Computed values

At the HSE06 level, Cu3 Rb3 Sb2 in R-3m, #166 shows a magnetic moment per atom of 0.00 μB per atom. According to HSE06, Cu1 Na1 Nb2 S4 in R3m, #160 has a theoretical minimum direct band gap of 1.00 eV. According to r2SCAN+rVV10, Cs2 Hg6 Te7 in P4_2nm, #102 (non-spin-polarized) has a cell volume per atom of 36.8 Å^3/atom. At the r2SCAN level, Ag1 F6 K1 Pt1 in F-43m, #216 shows a cell volume per atom of 14.4 Å^3/atom. According to r2SCAN, Au2 Ni4 Si7 in C2/m, #12 has a cell volume per atom of 13.8 Å^3/atom. According to r2SCAN, monoclinic YO(OH) has a density of 4.58 g/cm3, an energy relative to competing phases of -25 meV/atom and an atomization energy per atom of 5.90 eV atom⁻¹. At the r2SCAN+rVV10 level, alpha-W2C in P-3m1, #164 shows a density of 16.93 g/cm3, an energy relative to competing phases of 189 meV/atom, an atomization energy per atom of 8.12 eV atom⁻¹ and a DOS at EF of 0.45 per eV per atom. In the lab, it shows a density of 17.2 g/cm³ (Mo2C type, pycnometer). In the lab, W2C (hexagonal) shows a cohesive energy of 8.44 eV per atom (atomization energy from thermochemical data at 298 K). According to PBE, Cd2 Ce2 Ga6 Sb9 in P-3m1, #164 has a ΔEf of -0.32 eV atom⁻¹. At the r2SCAN level, Ba1 O3 Si1 in P2_12_12_1, #19 shows an electronic contribution to the dielectric constant from r2SCAN of 2.84. At the r2SCAN+U level, As1 Ni3 O6 in P2/m, #10 shows a density of 5.45 g/cm3. According to r2SCAN, Al1 B1 Ba1 F2 O3 in P-62c, #190 has a cell volume per atom of 12.1 Å^3/atom. In the lab, Al1 B1 Ba1 F2 O3 (P63/m) shows a volume of 12.12 Å³/atom (diffraction). At the PBE level, In1 O4 P1 in I-4, #82 shows a cell volume per atom of 18.1 Å^3/atom. Measurements on In1 O4 P1 (Cmcm) find a volume of 11.75 Å³/atom (diffraction).